First-principles data

crystal	symmetry	system	observed	method	remark	calculated band-gap energy [eV]
Pd₇Sn₃	C2/m	+1% equibiaxial strain in (001)	-	optB86b-vdW	-	0.00
Ruddlesden–Popper Sr₃Ti₂O₇	I4/mmm	-4.5% equibiaxial strain in (110)	unstrained Sr3Ti2O7 (I4/mmm): optical gap = 3.22 eV (taken as an indirect gap, at an unstated temperature, by photocurrent spectroscopy)	DFT (r2SCAN)	-	2.28
CH₃N₃O₂Se	P-1	-	-	r2SCAN+D3(BJ)-ATM	-	3.84
SrZnO2	P4/mmm	-	SrZnO2 (Pnma): band gap = 3.95 eV (nanostructure, optical absorption edge)	hybrid DFT (HSE06)	doubtful	0.59
AuYO₂	C2/m	constrained to the AuBiO₂ lattice	-	DFT (LDA)	-	2.43
CuIn₃Bi₃	Fmm2	-	-	HSEsol	-	0.00
ordered Ga₀.₅Al₀.₅P₀.₂₅Sb₀.₇₅	P1	P1 site ordering, fraction of unlike pairs = 42%	-	hybrid DFT (HSE06)	-	1.07
ordered Ag₂CdSn₀.₅Ge₀.₅S₄	Pm	3 GPa	-	hybrid DFT (HSE06)	-	1.70
VBSe	R-3m	constrained to the NbBSe lattice	-	hybrid DFT (HSE06)	-	0.00
BeMg₂SeTe₂	Imm2	-2.4% equibiaxial strain in (010)	-	hybrid DFT (HSE06)	-	2.23
Sc₂YAlN₄	Cm	-	-	BLYP	-	0.47
ordered In₂S₀.₅Te₂.₅	C2/m	-	-	HISS	-	0.00
Na2BeGeP2	P3m1	-	-	N12	-	1.23
Pd₂CuGa	P4/mmm	+1.6% equibiaxial strain in (001)	-	hybrid DFT (HSE06)	-	0.00
ScAs₃Se₄Te₂	Cm	-	-	DFT (LDA)	-	0.27
Bi3GaS3Te3	Pm	+2.4% biaxial strain in the (001) plane	-	r2SCANh	-	1.15